crystal  symmetry  case  experiment  method  remark  result
tetragonal ZrTaNb<sub>2</sub>N<sub>4</sub>  #99  -  -  PBEsol  -  minimum optical phonon frequency ω<sub>min</sub> at the Γ point (imaginary modes negative) 67.33 cm⁻¹
trigonal MgZnTe<sub>2</sub>  #156  -  -  LDA  -  formation energy from the elements -0.59 eV atom⁻¹
fcc Al  -  -  plasma energy = 14.8 eV, product of resistivity and mean free path = 7.6 10⁻¹⁶ Ω m² (single crystal, by Fuchs' model, residual resistivity against thickness)  vdW-DF  -  near-Fermi-level density of states (DOS, window half-width ≈ 0.2 eV) 0.421 states/eV per atom; mean Fermi speed 14.46 10⁵ m/s; ħω_p (directional average) 12.49 eV; ρ<sub>0λ</sub> averaged over transport directions 5.079 10⁻¹⁶ Ω m²
tetragonal NbTa<sub>2</sub>C<sub>3</sub>  #139  constrained to the ZrTa<sub>2</sub>C<sub>3</sub> lattice  -  PBEsol  -  near-Fermi-level density of states (DOS, window half-width ≈ 0.2 eV) 0.295 states/eV per atom; ħω_p (directional average) 6.771 eV; ω<sub>p</sub> (basal plane) 7.731 eV; ħω_p,c 4.244 eV; ρ<sub>0λ</sub> averaged over transport directions 9.084 10⁻¹⁶ Ω m²; bulk resistivity × MFP, basal plane 7.047 10⁻¹⁶ Ω m²
cubic InGa<sub>3</sub>Sb<sub>4</sub>  #215  -  -  PBEsol  -  mass density 5.598 g/cm3; avg. NN distance r<sub>NN</sub> 2.679 angstrom; unit cell dimension a 6.219 angstrom; average distance between Ga and its 4 nearest neighbours 2.665 angstrom; average distance between In and its 4 nearest neighbours 2.781 angstrom
trigonal ZnSiN<sub>2</sub>  #156  -  -  LDA  -  minimum optical phonon frequency ω<sub>min</sub> at the Γ point (imaginary modes negative) 169.5 cm⁻¹
rutile-type MgH<sub>2</sub>  -  -  -  AM05  -  calculated minimum direct energy gap 4.320 eV
β-Sn  -  (001)-plane biaxial strain: +3%  -  PBE  -  near-Fermi-level density of states (DOS, window half-width ≈ 0.2 eV) 0.534 states/eV per atom; mean Fermi speed 12.14 10⁵ m/s; strain energy 13.42 meV atom⁻¹; mean biaxial stress (tension positive) 2.460 GPa; ħω_p (directional average) 8.864 eV; ω<sub>p</sub> (basal plane) 9.194 eV
tetragonal Al<sub>3</sub>Ag  #123  constrained to the Ru<sub>3</sub>Ag lattice  -  r²SCAN  -  ρ<sub>0λ</sub> averaged over transport directions 7.921 10⁻¹⁶ Ω m²; bulk resistivity × MFP, basal plane 6.913 10⁻¹⁶ Ω m²; c-axis resistivity–mean free path product 11.18 10⁻¹⁶ Ω m²; ν<sub>H</sub> 0.318; longitudinal wave velocity of the polycrystalline aggregate 6.830 km s⁻¹; shear sound speed (polycrystalline) 3.528 km s⁻¹
cubic ZnTe  #216  ε_[111] = +1%, uniaxial  -  bond-order (force field)  -  strain energy 0.582 meV atom⁻¹; uniaxial stress (+ tensile, − compressive) 0.685 GPa
orthorhombic SrLa<sub>3</sub>Bi<sub>2</sub>  #71  -  -  r²SCAN  -  formation energy from the elements -0.82 eV atom⁻¹
cubic Mg<sub>4</sub>Rh<sub>3</sub>Au  #229  -  -  PBEsol  -  bulk elastic modulus 122 GPa
Ba2GeO4  I4/mmm  on the lattice of Ba2SnO4  -  r²SCAN  -  avg. NN distance r<sub>NN</sub> 2.184 angstrom; Ge-site bond length averaged over the 6 nearest neighbours 2.006 angstrom
cubic AlB<sub>3</sub>N<sub>4</sub>  #215  -  -  HSE06@PBE  -  calculated bandgap energy 5.00 eV
Au5Sn  R32  +2.4% uniaxial strain along [0001], other dimensions held  -  MACE-MPA-0 (machine-learned potential)  -  strain energy 3.609 meV atom⁻¹; uniaxial stress (+ tensile, − compressive) 2.401 GPa
tetragonal TiSiC<sub>2</sub>  #115  -  -  LDA  without LO-TO splitting  highest Γ-point phonon frequency 819 cm⁻¹